Simulation summary

compound & symmetry & case & theory & calculated electronic band gap [eV] & experiment \\
\hline
Sn$_{2}$TeI$_{2}$ & R$\bar{3}$m & - & QSGW & 1.63 & - \\
CsScTeSe & P$\bar{3}$m1 & - & r²SCANh & 1.24 & - \\
ZnInAsTe & Pmn21 & - & DD-r²SCANH with spin-orbit coupling & 1.16 & - \\
InCl & Pa-3 & - & r²SCAN+rVV10 & 1.45 & - \\
Hf$_{6}$IrGa$_{2}$ & Cmcm & - & r²SCAN & 0.00 & - \\
Zn₈Ge₆IrNbO₂₄ & P-1, #2 & start: r²SCAN & GW (G0W0@r²SCAN) & 2.57 & - \\
Ga$_{4}$As$_{2}$O$_{9}$ & Cccm & - & HSE06 & 4.01 & - \\
MgC$_{2}$ & P4$_{2}$/mnm & - & DD-RSH-CAM & 4.83 & - \\
Na$_{2}$SO$_{3}$ & P$\bar{3}$ & - & HSE06 & 6.44 & - \\
LaAsTe & Pnma & - & HSE06 & 0.43 & - \\
GeTeSe & I212121 & - & HSE06 & 1.27 & - \\
In$_{2}$Sn$_{2}$O$_{7}$ & Pnma & - & r²SCAN & 1.37 & - \\
TlAlO$_{2}$(OH)$_{2}$ & Pc & - & HSE06 & 2.99 & - \\
BAs & P6$_{3}$mc & - & HSE06 & 1.91 & BAs (cubic (zinc blende), F-43m): band gap = 1.82 eV (single crystal, 300 K, UV-visible absorption) \\
HfV$_{4}$O$_{12}$ & R$\bar{3}$ & - & HSE06 & 3.45 & - \\
LiBiSe$_{2}$ & C2/c & - & G0W0 with spin-orbit coupling & 0.84 & - \\